PET-OMAD-S (machine-learned potential) gives L12 YPt3 in Pm-3m (remark: without LO-TO splitting) a highest-frequency Γ mode without LO–TO splitting of 200 cm^-1.
PBE gives CuAu-ordered Ga<sub>0.5</sub>Al<sub>0.5</sub>N (remark: without LO-TO splitting) a highest-frequency Γ mode without LO–TO splitting of 673 cm^-1.
PBEsol predicts that In2GaN3 in P-3m1 (remark: without LO-TO splitting) has a highest-frequency Γ mode without LO–TO splitting of 560 cm^-1.
PET-OMAD-S (machine-learned potential) gives rock-salt HfC in Fm-3m (at 8 GPa) (remark: without LO-TO splitting) a highest-frequency Γ mode without LO–TO splitting of 432 cm^-1.
PET-OMAD-S (machine-learned potential) predicts that TlBiS2 in R-3m (at 6 GPa) (remark: without LO-TO splitting) has a highest-frequency Γ mode without LO–TO splitting of 260 cm^-1.
PBEsol gives CoCuIn<sub>2</sub> in Fm-3m, #225 (remark: without LO-TO splitting) a highest-frequency Γ mode without LO–TO splitting of 173 cm^-1.
Measurements on PbF2 (Fm-3m) find a highest zone-centre phonon of 257 cm⁻¹ (300 K, Raman scattering). PBEsol gives β-PbF<sub>2</sub> (remark: without LO-TO splitting) a highest-frequency Γ mode without LO–TO splitting of 249 cm^-1.
PET-OMAD-S (machine-learned potential) gives LaAgPb<sub>2</sub> in P4/nmm, #129 (remark: without LO-TO splitting) a highest-frequency Γ mode without LO–TO splitting of 125 cm^-1.
r2SCAN predicts that CdAg in Pm-3m, #221 (remark: without LO-TO splitting) has a highest-frequency Γ mode without LO–TO splitting of 130 cm^-1.
PET-OMAD-S (machine-learned potential) predicts that ordered Si<sub>0.5</sub>Sn<sub>0.5</sub> in P-6m2, #187 (remark: without LO-TO splitting) has a highest-frequency Γ mode without LO–TO splitting of 423 cm^-1.
PET-OMat-S (machine-learned potential) predicts that TaRuRhTi in P4mm, #99 (remark: without LO-TO splitting) has a highest-frequency Γ mode without LO–TO splitting of 277 cm^-1.
PBEsol predicts that InI in Cmcm (at 3 GPa) (remark: without LO-TO splitting) has a highest-frequency Γ mode without LO–TO splitting of 111 cm^-1.